Formula; Symmetry; Theory; Remark; Heat of formation [eV/atom]; measured
Zn4SeTe3; R3m, #160; PET-OMat-S (machine-learned potential); -; -0.52; -
sperrylite (PtAs2); -; DFT-PBEsol; -; -0.55; formation enthalpy = -176 kJ/mol (give or take 0.051, at 298 K, from decomposition pressures by torsion effusion)
Sb2AlP2As; P-3m1; DFT (LDA); doubtful: it includes the strain energy of another functional's geometry; -0.04; -
Na2Cu2TiTe4; C2/m, #12; DFT-r2SCAN; -; -0.68; -
AuAlS2; I-42d, #122; PET-MAD-S 1.6+D3(BJ) (machine-learned potential); -; -0.76; -
Y2PdTe; R-3m, #166; r2SCAN+SOC; -; -1.19; -
SrCaMn4Ge4; Cmmm, #65; r2SCAN+rVV10; -; -0.47; -
HfCuGaAl; Pmmm, #47; SCAN; doubtful: it includes the strain energy of another functional's geometry; -0.43; -